BLYP gives NbRu$_{3}$RhAl$_{3}$ [Amm2, No. 38] a calculated band gap of 0.00 eV. HSE gives Ag$_{3}$BiS$_{4}$ [I-42m, No. 121] (remark: doubtful) a calculated band gap of 0.24 eV. DD-r2SCANH predicts that Ag$_{2}$Ga$_{2}$SSe$_{3}$ [C2, No. 5] ((001) in-plane biaxial strain of -0.8%) has a calculated band gap of 1.83 eV. DSH predicts that SnPtS$_{3}$Se [Cm, No. 8] has a calculated band gap of 1.41 eV. BEEF-vdW predicts that Ga$_{2}$Al$_{3}$Sb$_{5}$ [C2, No. 5] has a calculated band gap of 0.57 eV. HSE gives TaRe$_{3}$ [P2/m, No. 10] a calculated band gap of 0.00 eV. HSE gives LuGa2Ge2 [I4/mmm] (on the lattice of LaGa2Ge2) a calculated band gap of 0.00 eV. LDA predicts that Hf2Ge [I4/mcm] (-3% biaxial strain in the (001) plane) has a calculated band gap of 0.00 eV. Experiment gives unstrained Hf2Ge (I4/mcm) a band gap of 0 eV (metallic, no gap).